First-principles data

rock-salt LiCl (Fm-3m, #225); SCAN (remark: doubtful); hole conductivity effective mass (directional harmonic mean) 1.171 m_0
monoclinic NbVO5 (Cm, #8), -3.6% biaxial strain in the (001) plane; RPBE (remark: doubtful); hole conductivity effective mass (directional harmonic mean) 2.001 m_0
trigonal CaNbAsO6 (P312, #149); DFT (PBE) (remark: doubtful); hole conductivity effective mass (directional harmonic mean) 4.775 m_0
tetragonal B2TaNbO8 (I-4m2, #119); DFT (PBEsol); hole conductivity effective mass (directional harmonic mean) 1.817 m_0
cubic PbZrO3 (Pm-3m, #221), on the lattice of PbTiO3; DFT (PBE); hole conductivity effective mass (directional harmonic mean) 0.392 m_0
α-LiGaO2 (R-3m); WC (remark: doubtful); hole conductivity effective mass (directional harmonic mean) 1.510 m_0
Sc2InAl2N5 (Immm), +1.5% uniaxial strain along [100]; r2SCAN meta-GGA; hole conductivity effective mass (directional harmonic mean) 0.584 m_0; energy relative to the unstrained structure 2.883 meV per atom; uniaxial normal stress (compression negative) 6.004 GPa
cubic AlN (F-43m, #216); DFT-LDA (remark: doubtful); hole conductivity effective mass (directional harmonic mean) 0.661 m_0
monoclinic Li2AgAl3O6 (C2/m, #12), -2.4% biaxial strain in the (001) plane; DFT (PBE) (remark: doubtful); hole conductivity effective mass (directional harmonic mean) 4.059 m_0
tetragonal K2BaGeO4 (I-4, #82), at 3 GPa; WC; hole conductivity effective mass (directional harmonic mean) 2.391 m_0
hexagonal WCrSe4 (P-6m2, #187); rev-vdW-DF2; hole conductivity effective mass (directional harmonic mean) 1.427 m_0; modulus of rigidity (Hill average) 35.17 GPa; isotropic Young's modulus in the Voigt–Reuss–Hill (VRH) scheme 85.18 GPa; elastic stiffness coefficient c11 178.8 GPa; elastic stiffness coefficient c12 42.28 GPa
monoclinic SnGeSi6O16 (C2, #5), +2% biaxial strain in the (010) plane; PBE+D3(BJ) (remark: doubtful); hole conductivity effective mass (directional harmonic mean) 2.886 m_0
cuprite (Cu2O); PBEsol+D3(BJ); hole conductivity effective mass (directional harmonic mean) 0.316 m_0; elastic stiffness coefficient c11 156.0 GPa; elastic stiffness coefficient c12 142.9 GPa; elastic stiffness coefficient c44 -0.95 GPa; vs experiment: hole mass 0.58 m_e (cyclotron resonance), C11 121 GPa (cuprite, simple cubic, quoted earlier experiment), C12 108.6 GPa (cuprite, 293 K), C44 12.1 GPa (pulse-echo)
rhombohedral CaCl2 (R-3m, #166); DFT-LDA; hole conductivity effective mass (directional harmonic mean) 1.115 m_0
tetragonal Sc2InAlN4 (I-4m2, #119); mBJ; hole conductivity effective mass (directional harmonic mean) 0.729 m_0
orthorhombic SnGeSe2 (Pmc2_1, #26); DFT-LDA; hole conductivity effective mass (directional harmonic mean) 0.375 m_0